DFT results

## Al3GaIn2N6 (Cm), (001) in-plane biaxial strain of +1.5%
PBE+D3 results
effective mass of electrons: 0.18 m_0

## rutile (titanium dioxide)
DFT (PBEsol) results
crystallographic density D_x: 4.274 g cm⁻³
mean nearest-neighbour (NN) spacing: 1.943 angstrom
a-axis length: 4.594 angstrom
c: 2.940 angstrom
average nearest-neighbor distance at the 6-coordinate Ti site: 1.955 angstrom
experimental value: density = 4.3 g/cm³ (rutile, specific gravity), a = 4.593 Å (rutile)

## PtCoW2 (Pmm2), under 8 GPa
DFT (r2SCAN) results
D(E) averaged from about 0.2 eV below to about 0.2 eV above E_F: 0.504 states/eV per atom
average band velocity magnitude at E_F: 5.028 10⁵ m/s

## wurtzite zinc selenide (P6_3mc), +1.5% equibiaxial strain in (0001), other strain components zero
DFT (PBEsol) results
remark: doubtful
ε(0): 10.4
experimental value: unstrained ZnSe (F-43m): static permittivity = 9.2 (300 K)

## PbSiCl6 (C2)
DFT (PBEsol) results
calculated smallest direct gap: 3.530 eV

## ordered Si0.375Ge0.625 (Pm), (010) in-plane biaxial strain of +1%
HSE06@PBE results
calculated smallest direct gap: 0.948 eV

## molybdenum diselenide, nanosheet, in the unit cell of NbSe2
DFT (PBEsol) results
lowest optical-branch frequency at the BZ center (negative for an imaginary mode): 160.6 cm^-1

## lutetium chromite (Pnma), (001) in-plane biaxial strain of +2%
DFT (PBEsol) results
remark: not the ground state
atomic volume: 10.7 Å³ per atom

## Be3CaO4 (P-62c)
DFT (PBE) results
formation energy: -2.73 eV atom⁻¹

## Co5Re3 (Pmm2), +2.4% equibiaxial strain in (010), other strain components zero
DFT (PBEsol) results
total magnetic moment per atom: 0.63 μB/atom

## NbVO4 (I-4m2), in the ferromagnetic phase
DFT (r2SCAN) results
formation energy: -2.69 eV atom⁻¹

## moissanite-6H (silicon carbide), initialized in form 1 of P63mc
PET-MAD-S 1.6 (machine-learned potential) results
atomic volume: 10.4 Å³ per atom
experimental value: volume = 10.36 Å³/atom (6-layer polytype, diffraction)

## hexagonal diamond silicon
DFT-LDA results
atomic volume: 19.9 Å³ per atom
experimental value: Si (Fd-3m): volume = 20.02 Å³/atom (300 K, diffraction)

## Si2GeSb4 (P2_1/m)
RPBE results
remark: doubtful: it includes the strain energy of another functional's geometry
formation energy: 0.32 eV atom⁻¹

## L12-ordered PtFe3
vdW-DF-cx results
D(E) averaged from about 0.2 eV below to about 0.2 eV above E_F: 1.149 states/eV per atom
average band velocity magnitude at E_F: 3.179 10⁵ m/s
spin polarization ratio near the Fermi energy: -39.48 %
isotropic shear modulus μ (Hill approximation): 44.82 GPa
isotropic Young's modulus in the Voigt–Reuss–Hill (VRH) scheme: 123.8 GPa
c11: 190.8 GPa

## argutite (germanium dioxide), +2.4% equibiaxial strain in (001), other strain components zero
PBE0 results
calculated E_g: 3.38 eV
experimental value: unstrained GeO2 (rutile, P42/mnm): band gap = 4.68 eV (10 K, optical absorption)